Calculated properties

1. Sc₂TeO₆ (P321): r²SCAN calculated minimum vertical band gap in the presence of SOC 3.84 eV
2. In₂Te₂Se (I4₁md): r2SCAN+rVV10 calculated minimum vertical band gap in the presence of SOC 1.35 eV
3. ordered Hf₀.₇₅Zr₀.₂₅O₂ (P1̄): r²SCAN calculated minimum vertical band gap in the presence of SOC 4.49 eV
4. Sb2SeS2 (R-3m): r2SCAN+rVV10 calculated minimum vertical band gap in the presence of SOC 0.54 eV; vs experiment: Sb2SeS2 (alloy, Pnma): band gap 1.42 eV (film, optical transmission)
5. AlTa(PO₄)₂(SO₄) (Cc): r²SCAN calculated minimum vertical band gap in the presence of SOC 3.93 eV
6. BiCuSe₂ (Pnma): r2SCAN+rVV10 calculated minimum vertical band gap in the presence of SOC 0.49 eV
7. AgInTe₂ (P4̄m2): r2SCAN+rVV10 calculated minimum vertical band gap in the presence of SOC 0.07 eV; vs experiment: AgInTe2 (I-42d): smallest direct gap 1.12 eV (300 K, absorption)
8. KNaThF₆ (P3̄): r²SCAN calculated minimum vertical band gap in the presence of SOC 7.38 eV
9. Rb₂PaF₇ (C2/c): r²SCAN calculated minimum vertical band gap in the presence of SOC 4.33 eV
10. LaAgSnTe₃ (P2₁/m): r2SCAN+rVV10 calculated minimum vertical band gap in the presence of SOC 1.08 eV
11. Ag2ZrTeO6 (R-3): r²SCAN calculated minimum vertical band gap in the presence of SOC 2.34 eV
12. Cs₂PoI₆ (Fm3̄m): r2SCAN+rVV10 calculated minimum vertical band gap in the presence of SOC 1.12 eV
13. Ba₂BiSbO₆ (C2/m): r²SCAN calculated minimum vertical band gap in the presence of SOC 3.03 eV
14. AgBiS2 (R-3m): r²SCAN calculated minimum vertical band gap in the presence of SOC 1.11 eV
15. La₂SnO₂S₃ (Pnma): r²SCAN calculated minimum vertical band gap in the presence of SOC 2.10 eV
16. AgCuIn₂Te₄ (I4̄): r2SCAN+rVV10 calculated minimum vertical band gap in the presence of SOC 0.27 eV
17. Sr₆Te₅Se (C2/m): r2SCAN+rVV10 calculated minimum vertical band gap in the presence of SOC 2.49 eV
18. Sr₃ScIrO₆ (R3̄c): r²SCAN calculated minimum vertical band gap in the presence of SOC 2.73 eV